DFT results

Compound; experiment; Method; Lattice parameter a [Å]
cubic V₄GaSe₈; a = 10.141 Å (cubic lacunar spinel, powder, 300 K, x-ray diffraction); optB86b-vdW; 10.153